CaB2C6 [Fmm2] by r2SCAN+rVV10 => net spin moment 0.00 μB per atom
A-type Y2O3 [P-3m1] by AFQMC on the volume (with the RPA's size correction) => AFQMC bulk modulus 147.3 GPa, AFQMC atomic volume 13.51 Å3/atom, ΔV/V (AFQMC − DFT) -0.1 % [observed: Y2O3 (Ia-3): bulk modulus 148.9 GPa (polycrystal, 99.7% dense, ultrasonic), volume 15.07 Å³/atom (298 K, diffraction)]
C₂ONSF [Pca2₁], (1 1 2)-oriented surface by r2SCAN+D4 => surface energy σ 0.10 J/m²
Sc₂V₄O₉ [P-3c1] by HSE => calculated electronic band gap 2.49 eV
TiVC₂ [R-3m] by the RPA on the bulk modulus (on r2SCAN's orbitals) => random phase approximation (RPA) bulk modulus B 283 GPa
HfZn₂Sn [P4/mmm], (1 1 0)-oriented surface by r²SCAN => surface energy σ 1.06 J/m²
half-Heusler hafnium nickel tin [F-43m] by HSE06+D3 => Heyd–Scuseria–Ernzerhof (HSE06) bulk modulus B 152 GPa, HSE06 shear modulus G 97 GPa, E (HSE06) 239 GPa, ratio of bulk modulus K to shear modulus μ 1.57, smallest directional shear modulus 90.6 GPa [observed: shear modulus 65.9 GPa (half-Heusler, isotropic polycrystal, printed as c44, RUS), Young's modulus 161.1 GPa (half-Heusler, polycrystal, hot-pressed, RUS)]
SrTi(BO₃)₂ [R-3] by r²SCAN => formation energy per atom -3.05 eV atom⁻¹
Sc₂Rh₅BeB₂ [P4/mbm] by r²SCAN => average volume per atom 12.5 Å3/atom
LuRh₃B₂ [P6/mmm] by r²SCAN => mass per unit volume 10.88 g/cm³, E_coh 6.27 eV atom⁻¹, DOS(EF) 0.347 per eV per atom
BaCdOSe [P6₃mc] by r²SCAN => bulk modulus B 51 GPa
BaNb₄O₆ [P4/mmm] by r²SCAN => formation energy per atom -2.67 eV atom⁻¹
Mn₂GaC MAX phase by r2SCAN+DMFT at 600 K with a fixed double counting, paramagnetic => charge gap of the paramagnetic DMFT solution 0.0 eV, largest single-axis instantaneous local moment from dynamical mean-field theory 2.39 μ_B, max. long-lived local moment mz (DMFT, PM phase) 1.51 μ_B
orthoferrite SmFeO₃ [Pnma] by r²SCAN => average volume per atom 11.6 Å3/atom [observed: volume 11.63 Å³/atom (diffraction)]
NaMo6Se8 [R-3] by GGA-PBEsol => average volume per atom 20.2 Å3/atom [observed: volume 20.66 Å³/atom (300 K, diffraction)]
Ba₂MgO₃ [Fddd] by r²SCAN => formation energy per atom -2.54 eV atom⁻¹
Ca₂Cu₆As₅ [I4/mmm], (1 0 7)-oriented surface by r²SCAN => work function φ 4.30 eV
La₂PdGa [P2₁/m], spin polarisation off by r²SCAN => formation energy per atom -0.72 eV atom⁻¹
PdP₂ (palladium diphosphide) [C2/c], carriers: electrons by a thermal average over PBEsol's bands (fitted to HSE06's, with spin-orbit coupling) => conduction-band conductivity mass m*σ based on HSE06 band energies 0.232 m_e
triclinic magnesium pyroborate by r²SCAN => net spin moment 0.00 μB per atom
TbIrGe [Pnma] by r²SCAN => mass per unit volume 12.52 g/cm³, energy relative to competing phases -31 meV atom⁻¹, DOS(EF) 0.34 per eV per atom
Ca₃BN₃ [P4/mmm] by HSE => calculated Eg (direct) 1.36 eV
Ni8GeSi2 [Immm] by r²SCAN => mass per unit volume 8.18 g/cm³, energy relative to competing phases 32 meV atom⁻¹, E_coh 4.95 eV atom⁻¹, DOS(EF) 0.42 per eV per atom
Hg2Cd2ZnTe5 [C2] by r2SCAN+rVV10 => mass per unit volume 6.65 g/cm³, energy relative to competing phases 5 meV atom⁻¹, E_coh 2.21 eV atom⁻¹